DFT results

thortveitite (Sc2Si2O7) (C2/m) / rigid-ion Morse (force field) / atomic volume: 12 Å³/atom [measured: volume 11.47 Å³/atom (diffraction)]
monoclinic Ti2WHfO8 (Pm), (001) in-plane biaxial strain of +1% / SevenNet-0 (machine-learned potential) / atomic volume: 12 Å³/atom
cubic SrTiO3 (Pm-3m), +1.5% uniaxial strain along [111] / SevenNet-l3i5 (machine-learned potential) / atomic volume: 12 Å³/atom [measured: unstrained SrTiO3 (Pm-3m): volume 11.91 Å³/atom (diffraction)]
α-InCuSe2 / DFT (PBEsol) / atomic volume: 24 Å³/atom [measured: volume 24.24 Å³/atom (diffraction)]
Sn2GePb (P3m1) / rev-vdW-DF2 / atomic volume: 35 Å³/atom
Sn2CGe (P-4m2) / r2SCAN meta-GGA / atomic volume: 22 Å³/atom
tetragonal Ge (I4/mmm) / DFT (PBEsol) / atomic volume: 24 Å³/atom [measured: Ge (Fd-3m): volume 22.64 Å³/atom (298 K, diffraction)]
NiO (Fm-3m), -1.5% biaxial strain in the (001) plane / rev-vdW-DF2 (remark: not the ground state) / atomic volume: 9 Å³/atom [measured: unstrained NiO (Fm-3m): volume 9.11 Å³/atom (diffraction)]
tetragonal TiRuSr2O6 (P4/mmm) / MACE-MPA-0 (machine-learned potential) / atomic volume: 12 Å³/atom
rhombohedral Sb2Te3 (R-3m) / r2SCAN+D3(BJ) / atomic volume: 32 Å³/atom [measured: volume 31.24 Å³/atom (diffraction)]
monoclinic Ga2NP (Pm) / DFT (PBEsol) / atomic volume: 15 Å³/atom
rhombohedral VCrO3 (R32), (0001) in-plane biaxial strain of +1% / MACE-MPA-0 (machine-learned potential) / atomic volume: 11 Å³/atom
cubic HgCsBr3 (Pm-3m) / r2SCAN meta-GGA / atomic volume: 35 Å³/atom [measured: volume 38.42 Å³/atom (diffraction)]
orthorhombic Ni4CoMn3 (Cmmm) / MEAM (force field) (remark: doubtful: it relaxed to a cell whose proportions differ from the given one's by over 8%) / atomic volume: 12 Å³/atom
HfCoSi4 (Amm2) / MACE-MPA-0 (machine-learned potential) / atomic volume: 14 Å³/atom
rhombohedral GaInO3 (R-3), at 4 GPa / DFT (PBEsol) / atomic volume: 11 Å³/atom [measured: GaInO3 (P63/mmc) at ambient pressure: volume 11.42 Å³/atom (diffraction)]
tetragonal AlIn2As3 (I-4m2) / DFT (PBE) / atomic volume: 27 Å³/atom
Al4Hf3C6 (R-3m) / r2SCAN meta-GGA / atomic volume: 12 Å³/atom
Fe2Co3Ni3 (Pmmm), +3% biaxial strain in the (001) plane / MEAM (force field) / atomic volume: 12 Å³/atom
FeCo2Ni (Cmmm), -0.5% biaxial strain in the (001) plane / MACE-MPA-0 (machine-learned potential) / atomic volume: 11 Å³/atom
bct In / DFT (PBEsol) / atomic volume: 26 Å³/atom [measured: volume 26.14 Å³/atom (diffraction)]
WZ InAs, (0001) in-plane biaxial strain of +1% / DFT (PBEsol) / atomic volume: 29 Å³/atom [measured: unstrained InAs (F-43m): volume 27.79 Å³/atom (diffraction)]
Sr2ZnWO6 (P21/c), -1.5% uniaxial strain along [010] / PET-MAD-S 1.6 (machine-learned potential) / atomic volume: 12 Å³/atom [measured: unstrained Sr2ZnWO6 (P21/c): volume 12.52 Å³/atom (diffraction)]
tetragonal Zn2SSe (P-4m2) / r2SCAN meta-GGA / atomic volume: 21 Å³/atom